A freestanding sheet of SnCdSe2 (on the lattice of SnHgSe2) was studied in r2SCAN (remark: doubtful), where its ionization energy equals 5.73 eV.

Within PBE+D3(BJ), monoclinic NbSnS2Se2 (space group Cm) is found to have an average volume per atom of 23.3 Å^3/atom.

tetragonal CuFe2Co2Ni7 (space group P-4m2) was studied in LDA, where its density of states N(E) averaged over approximately EF ± 0.4 eV equals 1.075 states/eV per atom, its degree of spin polarisation around EF equals -47.31 % and its largest atomic spin magnetic moment equals 2.561 μB.

Within PET-OMAD-S (machine-learned potential), trigonal NbWCN (space group P3m1) (+2.4% biaxial strain in the (0001) plane, other dimensions held) is found to have a strain energy of 24.94 meV/atom and a half-trace of the in-plane stress tensor (compression negative) of 14.84 GPa.

Within PBE0@PBE, orthorhombic ordered Ge0.0625Si0.9375 (space group Amm2) is found to have a calculated VBM–CBM gap of 1.69 eV.

orthorhombic KNaNiF4 (space group Fmm2) (+2% biaxial strain in the (110) plane, other dimensions held) was studied in PBE, where its largest atomic spin magnetic moment equals 1.592 μB, its strain energy equals 2.643 meV/atom and its half-trace of the in-plane stress tensor (compression negative) equals 1.840 GPa.

tetragonal ordered SnHf0.5Ti0.5O3 (space group I4mm) was studied in MACE-MPA-0 (machine-learned potential) (remark: without LO-TO splitting), where its maximum zone-center phonon frequency (no LO-TO splitting) equals 775 cm⁻¹.

Within PBE+U, Mg8GdIn4 (space group C2/m) is found to have a largest atomic spin magnetic moment of 6.990 μB.

Within PBE, cubic cesium silver indium chloride is found to have a lattice parameter a of 10.65 angstrom, a mass per unit volume of 3.852 g/cc, a mean nearest-neighbour (NN) spacing of 2.828 angstrom, a shortest Cl–neighbor distance in the first coordination shell of 2.569 angstrom and a longest Cl–neighbour distance in the first coordination sphere of 2.758 angstrom. As measured, it has a = 10.481 Å (cubic double perovskite (elpasolite), powder XRD).

Within PBEsol, zinc-blende aluminum nitride (on the lattice of GaN) is found to have a mean nearest-neighbour (NN) spacing of 1.947 angstrom and an average Al-site bond length (4 nearest neighbors) of 1.947 angstrom.

Cd2SSe (space group P-6m2) (+2.4% biaxial strain in the (0001) plane, other dimensions held) was studied in SevenNet-0 (machine-learned potential), where its lowest zone-center optical phonon frequency (negative if imaginary) equals 35.22 cm⁻¹.

A freestanding sheet of cupric chloride (+0.5% biaxial strain in its plane) was studied in PBEsol, where its calculated VBM–CBM gap equals 0.00 eV.